MgTi2O5 in P21 by r2SCAN -> bulk modulus B$_{0}$ 174 GPa [experiment: MgTi2O5 (Cmcm): bulk modulus 167 GPa (single crystal, high-pressure single-crystal X-ray diffraction to 8 GPa)]